{"compound": "HfBa2Te4", "space_group": "I4/mmm", "method": "PBEsol", "ρ_calc [g/cm^3]": 6.184, "⟨d_NN⟩ [Å]": 2.953, "a [Å]": 5.480, "length of lattice vector c [Å]": 17.23, "avg. NN distance at the Hf site (6 neighbors) [Å]": 2.787}
{"compound": "ZrSiO", "space_group": "P4/nmm", "method": "PBE", "ρ_calc [g/cm^3]": 5.590, "⟨d_NN⟩ [Å]": 2.252, "a [Å]": 3.313, "length of lattice vector c [Å]": 7.325, "avg. NN distance at the O site (5 neighbors) [Å]": 2.373}
{"compound": "WNbS3Se", "space_group": "P3m1", "method": "PBE+D3(BJ)", "ρ_calc [g/cm^3]": 6.732, "⟨d_NN⟩ [Å]": 2.457, "a [Å]": 3.258, "length of lattice vector c [Å]": 12.13, "avg. NN distance at the Nb site (6 neighbors) [Å]": 2.456}
{"compound": "Ba2InPO6", "space_group": "P4/mmm", "method": "PBEsol", "ρ_calc [g/cm^3]": 6.582, "⟨d_NN⟩ [Å]": 2.042, "a [Å]": 4.054, "length of lattice vector c [Å]": 7.926, "avg. NN distance at the P site (2 neighbors) [Å]": 1.566}
{"compound": "SnCoAg2", "space_group": "Pm", "method": "PBE", "ρ_calc [g/cm^3]": 9.392, "⟨d_NN⟩ [Å]": 2.721, "a [Å]": 5.189, "b-axis lattice constant [Å]": 4.524, "length of lattice vector c [Å]": 5.931, "conventional unit cell angle β [deg]": 92.33}
{"compound": "Zn2RuLi", "space_group": "Fm-3m", "method": "PBE", "ρ_calc [g/cm^3]": 7.269, "⟨d_NN⟩ [Å]": 2.607, "a [Å]": 6.020, "avg. NN distance at the Li site (8 neighbors) [Å]": 2.607}
{"compound": "Al6Ti3Hf3C10", "space_group": "P-3m1", "method": "PBEsol", "ρ_calc [g/cm^3]": 6.481, "⟨d_NN⟩ [Å]": 2.089, "a [Å]": 3.266, "length of lattice vector c [Å]": 26.66, "average distance from the Ti site to its first coordination shell [Å]": 2.210}
{"compound": "monoclinic SnK2Br6", "method": "PBE", "ρ_calc [g/cm^3]": 3.437, "⟨d_NN⟩ [Å]": 2.822, "a [Å]": 7.644, "b-axis lattice constant [Å]": 7.988, "length of lattice vector c [Å]": 13.09, "conventional unit cell angle β [deg]": 125.2, "experiment": "a = 7.435, b = 7.437 Å (single crystal, single-crystal X-ray diffraction, on the paper's own axes); SnK2Br6 (phase not stated): density 3.783 g/cm³"}